| Crystal | Symmetry | System | Theory | Remark | Result | expt. |
|---|---|---|---|---|---|---|
| rocksalt LaSb | - | - | PBEsol | - | heat of formation -1.26 eV/atom | formation enthalpy = -261.1 kJ/mol (300 K, direct-reaction isoperibol calorimetry) |
| Cu₂GaMnSe₄ | Ama2 | - | SOGGA11 | not the ground state | net magnetization 0.54 Bohr magnetons per atom | - |
| Al5As3Se3 | Pmm2 | - | r²SCAN | - | heat of formation -0.80 eV/atom | - |
| MgAsP | Pna2₁ | - | GLLB-SC | doubtful | orientationally averaged effective hole mass (harmonic average) 1.034 m0 | - |
| La4BiS7 | P-4m2 | at 2 GPa | PBEsol | - | DOS within ~0.4 eV of EF 0.216 states/eV per atom | - |
| W5MoN6 | P3m1 | +2% biaxial strain in the (0001) plane, other dimensions held | MACE-MPA-0 (machine-learned potential) | - | E_strained − E_unstrained 14.91 meV atom⁻¹; avg. in-plane stress (+ = tension) 9.436 GPa | - |
| MnCu2Zn | P4/mmm | -1.5% biaxial strain in the (001) plane, other dimensions held | PBEsol | - | average nearest-neighbor distance ⟨dNN⟩ 2.528 Å; shortest Mn–X distance (X in the first shell) 2.529 Å; first-shell Mn bond distance (max.) 2.610 Å | - |
| Pb3SSe2 | C2/m | Immm order | HSE06 | - | volumetric mass density 7.903 g/cc; average nearest-neighbor distance ⟨dNN⟩ 3.025 Å | - |
| Sc₈Te₃Se₉ | C2 | (010) biaxial strain, ε = +3% | HSE06 | - | first-shell Te bond distance (max.) 2.980 Å; ε⊥ (normal to the (010) plane) -1.802 % | - |
| Mg4ZrAg5 | P4/mmm | - | PBEsol | - | calculated Eg 0.00 eV | - |
| Pd₆BBi₂ | Fm-3m | - | HSE06 | - | calculated Eg 0.00 eV | - |
| Ti₄PtNiAl₆ | Imm2 | - | EAM (force field) | - | lowest zone-centre optic mode frequency (negative when imaginary) 60.10 cm^-1 | - |